Calculations on Sr2CdRhO6 [P2_1/c] with DFT-r2SCAN yield a CBM effective mass of 6.20 mₑ.

Calculations on AuZnBi [R-3m] with r2SCAN+rVV10 yield a number of 5d electrons per gold atom in filled states of 9.7, a gold 5d band centre (filled states only, Fermi level at zero) of -5.04 eV, a number of 3d electrons per zinc atom in filled states of 10, a zinc 3d band centre (filled states only, Fermi level at zero) of -7.38 eV, a number of 6s electrons per bismuth atom in filled states of 1.9 and a bismuth 6s band centre (filled states only, Fermi level at zero) of -10.92 eV.

Calculations on Mg4In2Bi [I-42d] with DFT-r2SCAN yield a magnitude of e²qQ/h at the In site of 92.1 MHz, a highest nuclear quadrupole resonance frequency of indium of 15.0 MHz, an EFG tensor eigenvalue V_zz for Bi of 15.9 ×10²¹ V/m², a quadrupole asymmetry parameter for bismuth of 0.00, a magnitude of e²qQ/h at the Bi site of 163 MHz and a highest nuclear quadrupole resonance frequency of bismuth of 27.1 MHz.

Calculations on ScPdGe [Pnma] with DFT-r2SCAN yield a calculated E_gap of 0.00 eV. When ScPdGe (P-62m) is measured, the band gap is 0 eV (a metal, no gap).

With DFT-r2SCAN, we obtain for KNa2Tl3F6 [C2/m] an electron DOS mass m_de of 2.7 mₑ, an effective density of states at the conduction band edge at 300 K of 1.1e+20 per cm³, an energy separation to the next conduction band of 0.39 eV, a hole eff. mass of 4.1 mₑ, a hole DOS effective mass of 7.1 mₑ and an effective density of states at the valence band edge at 300 K of 4.7e+20 per cm³.

Calculations on YZr2Zn [Immm] with DFT-r2SCAN yield a hyperbolic window width of 0.00 eV and a ⟨ε_2^inter⟩ (800–2500 nm) of 34.

With DFT-r2SCAN, we obtain for Ni5Pt7 [C2/m] a DOS at E_F with SOC of 1.02 per eV per atom and an E_coh (SOC) of 4.98 eV per atom.

Calculations on MoNi5Cu2 [I4/mmm] with DFT-r2SCAN yield a ΔH_f of 0.01 eV per atom.